Calculated properties

When In4SbP3 [P-43m] (+2.4% biaxial strain in the (001) plane) is calculated with DFT-PBE, the V/N is 29.6 Å³ per atom.
When cubic Cd [Fm-3m] is calculated with PBEsol+D3(BJ), the V/N is 19.6 Å³ per atom. As measured, Cd (P63/mmc) has a volume of 21.59 Å³/atom (diffraction).